LuTi2Mn3 in P4/mmm
functional: DFT (r2SCAN)
remark: doubtful
softest optical mode frequency at q = 0 (negative if unstable): 64.62 1/cm

ScIn2Te2S2 in Cm
functional: BEEF-vdW
density of states within about 0.2 eV of the Fermi energy: 0.363 states/eV per atom

SnSi3 in Pmmn, #59
functional: hybrid DFT (HSE06)
lattice parameter a: 4.031 Å
lattice constant b: 8.075 Å
c: 5.735 Å
mass density: 3.611 g/cm3
average nearest-neighbor distance ⟨dNN⟩: 2.401 Å
shortest Sn nearest-neighbour distance: 2.559 Å

Ti4Co2AlGa5 in I4mm, #107
functional: PBEsol+DMFT
calculated band-gap energy: 0.0 eV

β-lithium aluminide in Fd-3m, #227, +1.5% biaxial strain in the (110) plane
functional: DFT-PBEsol
density of states within about 0.2 eV of the Fermi energy: 0.198 states/eV per atom
average vF: 5.498 10⁵ m/s
Drude plasma energy ħω_p averaged over directions: 3.116 eV
ρ × λ (directional average): 30.89 10⁻¹⁶ Ω m²
strain-induced change in total energy: 2.479 meV/atom
average of the two in-plane principal stresses (tension taken as positive): 1.722 GPa

HfPt in Pmma, #51
functional: DFT-PBEsol
V/N: 18 Å^3/atom
experimental value: HfPt (Pm-3m): volume 16.85 Å³/atom (diffraction)

In4Al2AsSb5 in P3m1, +2% biaxial strain in the (0001) plane
functional: PET-OMat-S (machine-learned potential)
softest optical mode frequency at q = 0 (negative if unstable): 23.91 1/cm

SnPb3Se2Te2 in Fmm2, #42
functional: MACE-MPA-0 (machine-learned potential)
V/N: 33 Å^3/atom

Ti4RuCu3 in P4mm, #99
functional: MACE-MPA-0 (machine-learned potential)
softest optical mode frequency at q = 0 (negative if unstable): 56.26 1/cm

Na2MgH4 in I4/mmm, #139
functional: SCAN0
remark: doubtful: the cell isn't fully relaxed
calculated minimum direct band gap: 6.157 eV

HgZnSe2 in I-42d, #122
functional: hybrid DFT (HSE06)
V/N: 26 Å^3/atom

La2RuLi3 in R-3m, #166
functional: PBEsol+DMFT
long-time d-shell moment in the paramagnet (maximum over sites): 0.000 Bohr magnetons
largest instantaneous d-shell magnetic moment: 1.507 Bohr magnetons
quasiparticle mass renormalisation: 1.032

IrCu2 in C2/m, #12
functional: DFT-PBEsol
remark: without LO-TO splitting
top zone-centre optical mode: 252 1/cm

Cr3MnIn2 in P4mm
functional: DFT-PBEsol
remark: doubtful; without LO-TO splitting
top zone-centre optical mode: 261 1/cm

Cd3Zn2Se2Te3 in R3m, #160, -0.75% biaxial strain in the (0001) plane
functional: PET-OMat-S (machine-learned potential)
V/N: 31 Å^3/atom

Al3PAsSb in C222, #21
functional: PET-OMat-S (machine-learned potential)
θD^el: 369.7 K

InGa2AlAs4 in C2/m
functional: r²SCAN+SOC
calculated band-gap energy: 0.0 eV

chalcopyrite CuGaS2 in I-42d, -1.5% biaxial strain in the (001) plane
functional: DFT-PBEsol
calculated minimum direct band gap: 0.882 eV
experimental value: unstrained CuGaS2 (chalcopyrite, I-42d): band gap 2.4 eV (300 K)

TiMoGe2Si2 in C2, #5
functional: MACE-MPA-0 (machine-learned potential)
softest optical mode frequency at q = 0 (negative if unstable): 114.8 1/cm

InAl3P3As in P3m1, #156
functional: DFT (r2SCAN)
remark: without LO-TO splitting
top zone-centre optical mode: 456 1/cm

KBa2SbO in P4/mmm
functional: BLYP+D3
E_form: -1.8 eV per atom

Nb6C3N2 in C2/m, #12
functional: DFT-PBEsol
V/N: 12 Å^3/atom

ScPtAs in F-43m, #216
functional: WC
vL (polycrystal): 4.570 km/s
transverse sound velocity vt of the polycrystalline aggregate: 2.268 km/s
θD^el: 284.1 K

CsMg4PAs2 in P4/mmm, #123, +2% biaxial strain in the (100) plane
functional: vdW-DF3-opt1
softest optical mode frequency at q = 0 (negative if unstable): 39.52 1/cm

In4As3Sb in R3m, #160
functional: AM05
remark: doubtful: it includes the strain energy of another functional's geometry
E_form: -0.2 eV per atom

LiAuCl2 in I-42d, #122
functional: hybrid DFT (HSE06)
calculated band-gap energy: 2.5 eV

BaSr3Sn2Te6 in Cm, #8
functional: DFT (r2SCAN)
hole effective mass (harmonic mean over directions): 0.524 m_0
Hill-averaged shear modulus GH: 20.79 GPa
Hill Young's modulus EH: 51.71 GPa
highest zone-center phonon frequency of the computed cell: 147.2 1/cm
E_mix (ref. Ba2SnTe3 and Sr2SnTe3, both P-3m1): 2.521 meV/atom
VRH Poisson's ratio: 0.244

AuIn2SnBi in P3m1, #156
functional: HISS
calculated band-gap energy: 0.0 eV

CsScCdBr6 in P312, #149
functional: r²SCAN+SOC
V/N: 39 Å^3/atom

YHfAl6 in P-6m2
functional: r²SCAN+SOC
calculated band-gap energy: 0.0 eV

YCuRh2C in P4/mmm
functional: hybrid DFT (HSE06)
calculated band-gap energy: 0.0 eV

Cu4LiI5 in R-3m
functional: DFT (r2SCAN)
remark: without LO-TO splitting
top zone-centre optical mode: 275 1/cm